Compound	Space group	System	Method	Result	observed
Pb3GeO5	P-43m	-	rSCAN	electron effective mass m* 0.24 m_0	-
Nb5CN4	R-3m	-	GGA-PBEsol	average volume per atom 10.6 Å³ per atom	-
ZrHgS2	R-3m	-	r²SCAN	calculated electronic band gap 0.39 eV	-
PbHgTe2	Amm2	at 4 GPa	rev-vdW-DF2	average volume per atom 28.7 Å³ per atom	-
Mg4NiO5	C2/m	spins up-up-down	HSE	calculated electronic band gap 5.36 eV	-
chalcopyrite ZnGeAs2	I-42d	+3% biaxial strain in the (100) plane	r²SCAN	calculated electronic band gap 0.21 eV	unstrained ZnGeAs2 (I-42d): band gap 1.15 eV
HfTa3Nb4	P4/mmm	-	PET-OMat-S (machine-learned potential)	average volume per atom 18.7 Å³ per atom	-
Au6Al	R-3	-	r²SCAN	average DOS within approximately ±0.2 eV of the Fermi level 0.270 states/eV per atom	-